* Ta3Ni2Si in Fd-3m, #227: r2SCAN meta-GGA lattice constant a 11.114 Å
* perovskite SrTiO3 with 3 Ba for Sr in 4 formula units, lowest arrangement found, (110) film clamped to the lattice of SrRuO3, space group Pmm2, pseudocubic axes a ≤ b: DFT-LDA (remark: not checked against measurements; for one orientation of the dopants) lattice constant a 3.915 Å, lattice constant b 3.915 Å, lattice constant c 3.864 Å, volume per formula unit 59.22 Å³, mean bond angle at the anions that join octahedra 175.4 degrees, largest deviation of a cell angle from 90° 1.5 degrees
* Ti2SnC MAX phase: RPBE lattice constant a 3.1973 Å, lattice constant c 13.9156 Å [lab value: a = 3.163, c = 13.679 Å (211 MAX phase)]
* Ca3Tl5 in Cmcm, #63, axes b < a < c: r2SCAN meta-GGA lattice constant a 10.306 Å, lattice constant b 8.294 Å, lattice constant c 10.697 Å
* Ca3Ni4Ga4 in I-43m, #217: r2SCAN meta-GGA lattice constant a 7.327 Å
* NbPd2 in Immm, #71, axes a < b < c: r2SCAN meta-GGA lattice constant a 2.829 Å, lattice constant b 3.928 Å, lattice constant c 8.412 Å
* WAlB MAB phase: DFT (PBEsol) lattice constant a 3.1933 Å, lattice constant b 13.9079 Å, lattice constant c 3.1022 Å [lab value: a = 3.202, b = 13.906, c = 3.102 Å (single crystal, 293 K, single-crystal diffraction, on the paper's own axes)]
* rock salt GaN with Lu on 4.17% of the cation sites, stress-free, one quasi-random Ga46Lu2N48 cell: r²SCAN+rVV10 (remark: not checked against measurements) lattice constant a 4.238 Å
* (110) MgO/CaO superlattice in the rock-salt structure, 3 and 1 cation planes in turn, stress-free, space group Pmmm, pseudocubic axes a ≤ b: DFT-LDA (remark: not checked against measurements) lattice constant a 4.306 Å, lattice constant b 4.306 Å, lattice constant c 4.367 Å, volume per formula unit 20.24 Å³, largest deviation of a cell angle from 90° 0.5 degrees
* IrO2 in P42/mnm, #136: RPBE lattice constant a 4.5673 Å, lattice constant c 3.1925 Å [lab value: a = 4.517, c = 3.159 Å (powder, from Ir-Ir distances fitted to Ir L3-edge EXAFS)]
* LaPd2Sb2 in P4/nmm, #129: r2SCAN meta-GGA lattice constant a 4.679 Å, lattice constant c 10.494 Å [lab value: a = 4.568, c = 10.266 Å (polycrystal)]
* layered hexagonal (held flat) Al0.75Sc0.25N with Ga on 8.33% of the cation sites, clamped to the wurtzite phase's (0001) plane at -1% biaxial strain, one quasi-random Al32Sc12Ga4N48 cell: r2SCAN meta-GGA (remark: not checked against measurements) lattice constant a 3.195 Å, lattice constant c 4.588 Å